Computed values

Be(BH4)2 (space group C2/c) / HSE06 hybrid DFT / computed minimum direct band gap: 7.98 eV / computed Eg (with SOC): 7.74 eV
CoSeO3·H2O (space group P21/c) / HSE06 hybrid DFT / computed minimum direct band gap: 4.70 eV
Ir(SH)Se (space group P3m1) / HSE06 hybrid DFT / computed minimum direct band gap: 2.62 eV / computed Eg (with SOC): 2.15 eV / computed Eg^dir (with SOC): 2.49 eV
Rb5AmO4 (space group Pmmn) / HSE06 hybrid DFT / computed minimum direct band gap: 1.81 eV
triclinic C16H20N4O4 (space group P-1) / HSE06 hybrid DFT / computed minimum direct band gap: 4.41 eV / computed Eg (with SOC): 4.38 eV
rhombohedral CuZnTiP3O12 (space group R3c) / HSE06 hybrid DFT / computed minimum direct band gap: 2.46 eV
triclinic AlTlSi3O8 (space group P-1) / HSE06 hybrid DFT / computed minimum direct band gap: 6.11 eV / computed Eg (with SOC): 5.75 eV / computed Eg^dir (with SOC): 5.87 eV
monoclinic K2HfBr6 (potassium hexabromohafnate) (space group P2_1/c) / HSE06 hybrid DFT / computed minimum direct band gap: 4.53 eV / computed Eg (with SOC): 4.31 eV / computed Eg^dir (with SOC): 4.31 eV
triclinic C8H6BrN (space group P-1) / HSE06 hybrid DFT / computed minimum direct band gap: 4.53 eV / computed Eg (with SOC): 4.40 eV
trigonal PuScRbBr6 (space group P-31c) / HSE06 hybrid DFT / computed minimum direct band gap: 0.84 eV
rhombohedral Al2Bi2CaO7 (space group R32) / HSE06 hybrid DFT / computed minimum direct band gap: 4.64 eV / computed Eg (with SOC): 4.46 eV / computed Eg^dir (with SOC): 4.50 eV
C22H27Cl2NSn (space group C2) / HSE06 hybrid DFT / computed minimum direct band gap: 5.28 eV / computed Eg (with SOC): 5.25 eV / computed Eg^dir (with SOC): 5.28 eV
Na3SmSc2Te6 (space group C2/m) / r2SCAN+rVV10 (remark: 4f levels left out) / computed minimum direct band gap: 1.72 eV / computed Eg (with SOC): 0.80 eV / computed Eg^dir (with SOC): 1.43 eV
orthorhombic TaC2H6TeCl5 (space group Cmc2_1) / HSE06 hybrid DFT / computed minimum direct band gap: 2.71 eV / computed Eg (with SOC): 2.60 eV / computed Eg^dir (with SOC): 2.60 eV
triclinic C11H9F2N5OS (space group P-1) / HSE06 hybrid DFT / computed minimum direct band gap: 2.57 eV / computed Eg (with SOC): 2.57 eV
orthorhombic Y2NaKF8 (space group Pmmm) / HSE06 hybrid DFT / computed minimum direct band gap: 9.35 eV / computed Eg (with SOC): 8.95 eV
perovskite thulium manganite / HSE06 hybrid DFT (remark: 4f levels left out) / computed minimum direct band gap: 1.96 eV
orthorhombic BiBa2CsO5 (space group Immm) / r2SCAN meta-GGA / computed minimum direct band gap: 2.00 eV / computed Eg (with SOC): 1.93 eV
AgAlSe2 (space group P42/m) / HSE06 hybrid DFT / computed minimum direct band gap: 3.74 eV / computed Eg (with SOC): 3.26 eV; vs measured: AgAlSe2 (I-42d): band gap 2.55 eV; AgAlSe2 (chalcopyrite, I-42d): band gap 2.55 eV
monoclinic CrYF5 (space group P2_1/c) / HSE06 hybrid DFT / computed minimum direct band gap: 4.67 eV
orthorhombic Y7LaO12 (space group I2_12_12_1) / HSE06 hybrid DFT / computed minimum direct band gap: 5.45 eV / computed Eg (with SOC): 5.30 eV
tetragonal Ca8P5H (space group I-4) / HSE06 hybrid DFT / computed minimum direct band gap: 2.46 eV / computed Eg (with SOC): 2.16 eV
orthorhombic Bi2ScKCs2 (space group Ibam) / r2SCAN+rVV10 / computed minimum direct band gap: 1.23 eV / computed Eg (with SOC): 1.03 eV
Sr4PbPt4O11 (space group P-1) / HSE06 hybrid DFT / computed minimum direct band gap: 1.81 eV / computed Eg (with SOC): 1.69 eV / computed Eg^dir (with SOC): 1.69 eV
monoclinic HfNpLi2O6 (space group P2_1/c) / r2SCAN meta-GGA / computed minimum direct band gap: 2.14 eV / computed Eg (with SOC): 1.84 eV
monoclinic Pu3LaCs2O12 (space group C2/m) / r2SCAN+U / computed minimum direct band gap: 1.51 eV / computed Eg (with SOC): 1.33 eV
rhombohedral Ag2CsF6 (space group R-3) / HSE06 hybrid DFT / computed minimum direct band gap: 1.29 eV / computed Eg (with SOC): 1.25 eV
rhombohedral Al3Bi5Br12 (space group R-3c) / HSE06 hybrid DFT / computed minimum direct band gap: 2.21 eV / computed Eg (with SOC): 1.83 eV / computed Eg^dir (with SOC): 1.83 eV
alpha-zinc molybdate / HSE06 hybrid DFT / computed minimum direct band gap: 5.17 eV / computed Eg (with SOC): 5.10 eV; vs measured: optical gap 3.96 eV (roughly, as the cut-off of a 2 mm thickness, at an unstated temperature, by optical transmission, on a single crystal)
monoclinic Co2K6O7 (space group P2_1/c) / HSE06 hybrid DFT / computed minimum direct band gap: 3.23 eV
monoclinic Hf2K5F13 (space group C2/m) / HSE06 hybrid DFT / computed minimum direct band gap: 8.79 eV / computed Eg (with SOC): 8.77 eV / computed Eg^dir (with SOC): 8.79 eV
monoclinic C12H14N8S2 (space group C2/c) / HSE06 hybrid DFT / computed minimum direct band gap: 4.74 eV / computed Eg (with SOC): 4.74 eV